Calculated properties

formula & space group & functional & G-modulus [GPa] & Young's modulus [GPa] & ν & density [g/cm3] & K [GPa] & elastic anisotropy index Aᵁ & observed \\
\hline
Y3Zn & Immm & DFT (r2SCAN) & 33.3 & 81.1 & 0.22 & 4.96 & 48.0 & 0.16 & - \\
Cu2In2Se3S & C2 & DFT (r2SCAN) & 24.4 & 65.0 & 0.33 & 5.49 & 64.1 & 0.98 & - \\
F8RaSr3 & Pm-3m & DFT (r2SCAN) & 30.8 & 80.2 & 0.30 & 5.06 & 68.0 & 0.02 & - \\
D023 Al3Zr & I4/mmm & DFT (r2SCAN) & 91.1 & 214 & 0.18 & 4.15 & 110 & 0.07 & Young's modulus 200 GPa (295 K, Berkovich nanoindentation), Poisson's ratio 0.19 (single crystal), density 4.1 g/cm³ (tetragonal) \\
Nb12Sb3Ta & Pmmm & DFT (r2SCAN) & 86.3 & 223 & 0.29 & 9.36 & 179 & 0.14 & - \\
SrCaAgBi & F-43m & r²SCAN+rVV10 & 23.7 & 59.0 & 0.25 & 6.25 & 38.8 & 0.18 & - \\
Ga2Ti3V3 & R32 & DFT (r2SCAN) & 70.5 & 178 & 0.26 & 5.97 & 124 & 0.09 & - \\
Co2CuSc4Zn & R-3m & DFT (r2SCAN) & 49.2 & 125 & 0.27 & 5.31 & 90.3 & 0.30 & - \\
CaCuNi & Cm & DFT (r2SCAN) & 32.7 & 86.0 & 0.32 & 5.29 & 76.1 & 1.1 & - \\
CuLa2Mg4Ru & Amm2 & DFT (r2SCAN) & 24.8 & 63.6 & 0.28 & 4.80 & 48.6 & 0.99 & - \\
La2MgPt2 & P4/mbm & DFT (r2SCAN) & 25.3 & 68.6 & 0.36 & 9.27 & 78.1 & 0.62 & - \\
ilmenite-type MgMnO3 & - & r²SCAN+U & 103 & 260 & 0.26 & 4.37 & 180 & 0.08 & - \\